{"formula": "sodium indium selenide NaInSe₂", "sg": "I-42d", "xc": "PBEsol", "crystal density [g/cm^3]": 4.100, "mean distance to the closest neighbouring atom [Å]": 2.660, "a [Å]": 6.777, "c [Å]": 10.43, "average of the 4 shortest interatomic distances from the Na site [Å]": 2.882}
{"formula": "HgSnSeTe", "sg": "P6₃mc", "xc": "r2SCAN+rVV10", "crystal density [g/cm^3]": 6.596, "mean distance to the closest neighbouring atom [Å]": 2.757, "a [Å]": 4.266, "c [Å]": 16.80, "average of the 3 shortest interatomic distances from the Hg site [Å]": 2.618}
{"formula": "C₄H₆N₂O₂Ge", "sg": "Pmmn", "xc": "HSE06+D3", "crystal density [g/cm^3]": 1.806, "mean distance to the closest neighbouring atom [Å]": 1.176, "a [Å]": 7.098, "b-axis length [Å]": 9.038, "c [Å]": 5.353, "average first-shell bond length around the O site [Å]": 1.181}
{"formula": "Mg₂Hg₂S₃Te", "sg": "R3m", "xc": "PBEsol", "crystal density [g/cm^3]": 5.286, "mean distance to the closest neighbouring atom [Å]": 2.534, "a [Å]": 4.211, "c [Å]": 41.33, "average of the 4 shortest interatomic distances from the Hg site [Å]": 2.562}
{"formula": "rubidium mercury tin selenide Rb₂HgSnSe₄", "sg": "I-42m", "xc": "PBEsol", "crystal density [g/cm^3]": 5.591, "mean distance to the closest neighbouring atom [Å]": 2.810, "a [Å]": 8.238, "c [Å]": 7.056, "average of the 10 shortest interatomic distances from the Rb site [Å]": 3.535}
{"formula": "CoMgGe", "sg": "P4/nmm", "xc": "PBEsol", "crystal density [g/cm^3]": 5.734, "mean distance to the closest neighbouring atom [Å]": 2.488, "a [Å]": 3.842, "c [Å]": 6.117, "average of the 10 shortest interatomic distances from the Mg site [Å]": 2.824, "lab value": "a = 3.896, c = 6.193 Å (X-ray diffraction)"}
{"formula": "Ti₄FeCu₃ intermetallic", "sg": "P4/mmm", "xc": "r2SCAN", "remark": "doubtful", "crystal density [g/cm^3]": 6.430, "mean distance to the closest neighbouring atom [Å]": 2.623, "a [Å]": 3.040, "c [Å]": 12.24, "average of the 12 shortest interatomic distances from the Cu site [Å]": 2.781}
{"formula": "Cd₂LaNi intermetallic", "sg": "Cmcm", "xc": "r2SCAN", "crystal density [g/cm^3]": 8.093, "mean distance to the closest neighbouring atom [Å]": 2.701, "a [Å]": 4.365, "b-axis length [Å]": 9.818, "c [Å]": 8.090, "average of the 12 shortest interatomic distances from the Cd site [Å]": 3.132, "lab value": "a = 4.272, b = 9.948, c = 8.165 Å (X-ray powder and single-crystal diffraction, on the paper's own axes)"}
{"formula": "TaTiPtAl₃ intermetallic", "sg": "P-3m1", "case": "ordered, space group P-3m1, 62% unlike pairs", "xc": "r2SCAN", "crystal density [g/cm^3]": 9.047, "mean distance to the closest neighbouring atom [Å]": 2.632, "a [Å]": 5.158, "c [Å]": 16.09}
{"formula": "zirconium vanadium germanide Zr₄VGe₃", "sg": "I4/mcm", "xc": "r2SCAN", "crystal density [g/cm^3]": 7.204, "mean distance to the closest neighbouring atom [Å]": 2.701, "a [Å]": 10.55, "c [Å]": 5.247, "average of the 6 shortest interatomic distances from the V site [Å]": 2.605}
{"formula": "Sc5YN6", "sg": "P4/mmm", "xc": "r2SCAN", "crystal density [g/cm^3]": 4.563, "mean distance to the closest neighbouring atom [Å]": 2.233, "a [Å]": 3.248, "c [Å]": 13.72, "average of the 6 shortest interatomic distances from the Y site [Å]": 2.335}
{"formula": "Zr₅Si₂C₃", "sg": "R-3m", "xc": "r2SCAN", "crystal density [g/cm^3]": 5.828, "mean distance to the closest neighbouring atom [Å]": 2.414, "a [Å]": 3.337, "c [Å]": 48.60, "average of the 12 shortest interatomic distances from the Si site [Å]": 3.093}
{"formula": "lead chromium fluoride PbCrF₆", "sg": "I4/m", "xc": "r2SCAN", "crystal density [g/cm^3]": 4.310, "mean distance to the closest neighbouring atom [Å]": 1.896, "a [Å]": 5.816, "c [Å]": 8.503, "average of the 6 shortest interatomic distances from the Cr site [Å]": 1.828}
{"formula": "gold tin telluride Au₂Sn₂Te₃", "sg": "Cmce", "xc": "PBEsol", "crystal density [g/cm^3]": 8.849, "mean distance to the closest neighbouring atom [Å]": 2.754, "a [Å]": 7.714, "b-axis length [Å]": 10.87, "c [Å]": 9.077, "average of the 7 shortest interatomic distances from the Au site [Å]": 3.169}
{"formula": "gallium aluminum phosphide GaAl₂P₃", "sg": "P3m1", "xc": "r2SCAN", "crystal density [g/cm^3]": 2.938, "mean distance to the closest neighbouring atom [Å]": 2.365, "a [Å]": 3.864, "c [Å]": 18.93, "average of the 4 shortest interatomic distances from the P site [Å]": 2.366}
{"formula": "lithium niobium vanadium sulfide Li₂NbVS₄", "sg": "P-6m2", "xc": "PBEsol", "crystal density [g/cm^3]": 4.045, "mean distance to the closest neighbouring atom [Å]": 2.440, "a [Å]": 3.268, "c [Å]": 12.69, "average of the 6 shortest interatomic distances from the Li site [Å]": 2.514}